crystal; space group; system; theory; result; measured
rhombohedral BiNbLi2Se6; R-3; at 3 GPa; PBEsol; calculated E_gap 0.0 eV; -
K3Li3PAs; R3m; +1.6% biaxial strain in the (0001) plane; PBEsol; "a-axis lattice constant 5.950 angstrom; unit-cell parameter c 21.48 angstrom; mass per unit volume 1.846 g cm⁻³; average distance from each atom to its closest neighbor 2.774 angstrom; minimum distance from K to its nearest neighbors 3.208 angstrom; longest K–neighbour distance in the first coordination sphere 3.995 angstrom"; -
orthorhombic GaIn3S4; Cmmm; -; PBEsol; ΔH_f -0.5 eV atom⁻¹; -
hexagonal AgNi; P-6m2; -; LDA (VWN); "average electron speed at the Fermi level 3.045 10⁵ m/s; maximum spin magnetic moment on a single atom 0.200 μ_B"; -
monoclinic Pt3FeB4; Cm; -; r2SCAN; total magnetic moment per atom 0.1 μB per atom; -
L10 FePd; P4/mmm; at 10 GPa; r2SCAN; "electronic DOS in a window of about ±0.2 eV centered on the Fermi energy 0.573 states/eV per atom; average electron speed at the Fermi level 5.308 10⁵ m/s; spin polarization P close to the Fermi level -55.97 %; maximum spin magnetic moment on a single atom 3.170 μ_B"; FePd (P4/mmm) at ambient pressure: ordered moment = 3.01 μB (for Fe, extrapolated from room temperature to 0 K, by neutron diffraction)
zinc-blende ZnS; F-43m; -; PET-OMAD-S (machine-learned potential); mean atomic volume 19 Å³ per atom; volume = 19.09 Å³/atom (diffraction)
monoclinic Mo3ReS4Se4; Pm; -; PBE+D3(BJ); "mass per unit volume 6.919 g cm⁻³; average distance from each atom to its closest neighbor 2.440 angstrom; a-axis lattice constant 5.547 angstrom; b lattice parameter 3.193 angstrom; unit-cell parameter c 12.44 angstrom; conventional-cell β 90.66 deg"; -